Simulation summary

Calculations on melanothallite (Cu2OCl2) with DFT-PBEsol (remark: doubtful) yield a lattice constant a of 7.491 Å and a lattice constant b of 9.623 Å. In the lab, it shows a = 7.462, b = 9.603, c = 9.699 Å (diffraction, on the paper's own axes).

With DFT-PBEsol, we obtain for MgMnRh2 in R-3m a lattice constant a of 4.271 Å, a lattice constant c of 10.46 Å, a density of 8.599 g/cm³ and a mean distance to the nearest neighbour of 2.606 Å.

Calculations on Ir2Co7Ni in P3m1 with DFT-PBEsol yield a lattice constant a of 2.565 Å, a lattice constant c of 20.01 Å, a density of 12.46 g/cm³, a mean distance to the nearest neighbour of 2.448 Å, a shortest distance from Ir to its first shell of neighbours of 2.565 Å and a longest distance from Ir to its first shell of neighbours of 2.590 Å.

Calculations on chalcopyrite lithium selenogallate with DFT-PBEsol yield a lattice constant a of 5.878 Å, a lattice constant c of 10.81 Å, a density of 4.172 g/cm³ and a mean distance to the nearest neighbour of 2.451 Å. In experiments on LiGaSe2 (I-42d), a = 5.861, c = 10.728 Å (powder X-ray diffraction). In experiments on LiGaSe2 (Pna21), the density is 4.24 g/cm³ (single crystal, calculated from X-ray cell).

Calculations on CoPt4 in I4/mmm (spin-unpolarized) with DFT-PBEsol yield a lattice constant a of 2.725 Å, a lattice constant c of 18.88 Å, a density of 19.87 g/cm³ and a mean distance to the nearest neighbour of 2.627 Å.

With DFT-r2SCAN, we obtain for ZrCo2Sb2 in P-3m1 (at p = 1.5 GPa) a lattice constant a of 4.307 Å, a lattice constant c of 5.604 Å, a density of 8.349 g/cm³, a mean distance to the nearest neighbour of 2.579 Å, a shortest distance from Sb to its first shell of neighbours of 2.526 Å and a longest distance from Sb to its first shell of neighbours of 2.633 Å.

With DFT-r2SCAN, we obtain for InAl2P3 in C2/m a lattice constant a of 13.53 Å, a lattice constant b of 3.942 Å, a lattice constant c of 11.33 Å, a density of 3.217 g/cm³, a mean distance to the nearest neighbour of 2.325 Å and a β of the conventional cell of 116.6 °.

With DFT-HSE06, we obtain for LiCuAl2Se2S2 in C2 a lattice constant a of 7.822 Å, a lattice constant b of 10.65 Å, a lattice constant c of 5.523 Å, a density of 3.484 g/cm³, a mean distance to the nearest neighbour of 2.326 Å and a β of the conventional cell of 134.1 °.

Calculations on CeCo3B2 in P6/mmm (+1% biaxial strain in the (0001) plane) with DFT-r2SCAN yield a lattice constant a of 5.071 Å, a lattice constant c of 2.943 Å, a density of 8.579 g/cm³, a mean distance to the nearest neighbour of 2.217 Å, a shortest distance from B to its first shell of neighbours of 2.075 Å and a longest distance from B to its first shell of neighbours of 2.075 Å. In the lab, unstrained CeCo3B2 (P6/mmm) shows a = 5.058 Å (298 K).

Calculations on body-centered tetragonal niobium dioxide in I41/a ((001) plane strained biaxially by -1%) with DFT-HSE06 yield a lattice constant a of 13.57 Å, a lattice constant c of 5.992 Å, a density of 6.013 g/cm³, a mean distance to the nearest neighbour of 1.938 Å, a shortest distance from Nb to its first shell of neighbours of 1.904 Å and a longest distance from Nb to its first shell of neighbours of 2.168 Å. As measured, unstrained NbO2 (I41/a) has a density of 5.9 g/cm³ (X-ray). As measured, unstrained NbO2 (tetragonal, I41/a) has a = 13.71, c = 5.985 Å (superstructure cell of rutile type).

With DFT-r2SCAN, we obtain for Ag5Pd3Al in Imm2 (+1.2% biaxial strain in the (010) plane) a lattice constant a of 3.926 Å, a lattice constant b of 8.624 Å, a lattice constant c of 8.648 Å, a density of 10.04 g/cm³, a mean distance to the nearest neighbour of 2.742 Å and a shortest distance from Al to its first shell of neighbours of 2.669 Å.

With DFT-PBEsol, we obtain for La3NdTe4Cl4 in Fmm2 a lattice constant a of 8.917 Å, a lattice constant b of 8.930 Å, a lattice constant c of 16.33 Å, a density of 6.196 g/cm³ and a mean distance to the nearest neighbour of 3.058 Å.